Calculations on orthorhombic K2Fe2Co [Cmce] with DFT (PBE) yield a largest spin moment on one atom of 2.760 μB. With WC+U, we obtain for MnSbS2Br [C2/m] (spins alternating (001) planes) a largest spin moment on one atom of 4.370 μB. With PBE+U, we obtain for rhombohedral Eu2Y2Rh9Ge5 [R-3m] a largest spin moment on one atom of 6.710 μB. Calculations on triclinic CuMnO2 [P-1] (under an applied pressure of 4.5 GPa) with DFT (PBEsol) yield a largest spin moment on one atom of 3.061 μB. Experiment gives CuMnO2 (triclinic, magnetically ordered, P-1) at ambient pressure an ordered moment of 3.05 μB (powder, for Mn, earlier neutron diffraction). With DFT (PBE), we obtain for orthorhombic Rb2MnTe2 [Ibam] a largest spin moment on one atom of 4.821 μB. With DFT-LDA, we obtain for hexagonal MnIn2TiO6 [P-6m2] (uniaxial [11-20] strain of -3%, laterally clamped) a largest spin moment on one atom of 3.031 μB and a uniaxial stress, positive in tension of -9.782 GPa. Calculations on hexagonal Sc2V3Sn [P63/mmc] with DFT (PBE) yield a largest spin moment on one atom of 0.000 μB. With DFT (PBEsol), we obtain for orthorhombic TiVO4 [Pmn21] a largest spin moment on one atom of 0.627 μB. Calculations on monoclinic Li2MnFeO4 [P2] (+0.75% [010] uniaxial strain) with optB88-vdW yield a largest spin moment on one atom of 3.513 μB. With PBE+U, we obtain for Cs2VW3O12 [Cm] a largest spin moment on one atom of 0.980 μB. With DFT (PBE), we obtain for BiMn2SbO6 [R3] a largest spin moment on one atom of 3.757 μB. With PBE+U, we obtain for rhombohedral Cs2NaCr3F12 [R-3m] a largest spin moment on one atom of 2.900 μB. Calculations on rhombohedral Pd14Ni6Bi6Sb [R-3] with DFT (PBE) yield a largest spin moment on one atom of 0.000 μB. With AM05, we obtain for B2 MnAu ((111)-plane biaxial strain: +3%) (remark: doubtful: differences from other cells or methods may come from unequal k-meshes, smearings or other settings) a largest spin moment on one atom of 3.959 μB. In experiments on unstrained MnAu (distorted CsCl type, P4/mmm), the ordered moment is 3.5 μB (for Mn). With hybrid DFT (HSE06), we obtain for CuCrHfSe4 [P2/m] (+1% uniaxial strain along [001]) a largest spin moment on one atom of 3.112 μB. Calculations on V6Rh7Ga16 [Fm-3m] with DFT (PBE) yield a largest spin moment on one atom of 1.830 μB. With AM05, we obtain for triclinic CuFePt2F12 [P-1] (uniaxial [100] strain of -2.25%, laterally clamped) a largest spin moment on one atom of 3.898 μB. With PBE+U, we obtain for Ba3CoTa2O9 [C2/m] a largest spin moment on one atom of 2.750 μB. Calculations on MnP-type iron monophosphide (ε_biax = -3% in the (010) plane, all other strains zero) with DFT (PBE) yield a largest spin moment on one atom of 0.561 μB and a mean in-plane stress, positive in tension of -18.61 GPa. When unstrained FeP (orthorhombic MnP-type, Pnma) is measured, the ordered moment is 0.4 μB (for Fe, neutron powder diffraction). Calculations on siderite (iron carbonate) (keeping the MnCO3 lattice) with DFT (PBEsol) yield a largest spin moment on one atom of 3.478 μB. Experiment gives unstrained FeCO3 (calcite type, R-3c) an ordered moment of 5 μB (for Fe, neutron diffraction). Calculations on orthorhombic LiMn3Ni2O8 [Imm2] with PBE+U yield a largest spin moment on one atom of 4.430 μB. Calculations on rhombohedral NaNdS2 [R-3m] ((0001)-plane biaxial strain: -0.5%) with DFT (PBE) yield a largest spin moment on one atom of 3.015 μB, an energy relative to the unstrained cell of 0.379 meV/atom and a mean in-plane stress, positive in tension of -0.498 GPa. With DFT (PBEsol), we obtain for tetragonal Mn3Co3Sn2 [P-4m2] a largest spin moment on one atom of 2.984 μB. With PBE+U, we obtain for Li2Cu3MnF8 [R-3m] a largest spin moment on one atom of 4.670 μB. With DFT (r2SCAN), we obtain for A-type neodymium oxide a largest spin moment on one atom of 2.680 μB. In the lab, Nd2O3 (P-3m1) shows an ordered moment of 1.87 μB (trigonal A-type, ceramic, for Nd, 0.28 K, neutron powder diffraction). With PBE+U, we obtain for monoclinic Li2Mn3AsO8 [C2/m] a largest spin moment on one atom of 3.870 μB. With DFT (PBEsol), we obtain for MnNiF4 [Cmmm] (+2.25% biaxial strain in the (100) plane, other dimensions held) a largest spin moment on one atom of 4.439 μB, an energy relative to the unstrained cell of 8.919 meV/atom and a mean in-plane stress, positive in tension of 5.881 GPa. With PBE+U, we obtain for orthorhombic NaAgNi2O3 [P212121] a largest spin moment on one atom of 1.760 μB. With PBE+U, we obtain for monoclinic Cs2Co3TiF12 [C2/m] a largest spin moment on one atom of 2.780 μB. Calculations on tetragonal LiMg6MnO8 [P4/mmm] with hybrid DFT (HSE06) yield a largest spin moment on one atom of 3.344 μB. With DFT (r2SCAN), we obtain for Li5Mn2Fe5O12 [C2] a largest spin moment on one atom of 4.050 μB. With DFT (r2SCAN), we obtain for hexagonal CsRb2V2F9 [P63/mmc] a largest spin moment on one atom of 1.870 μB.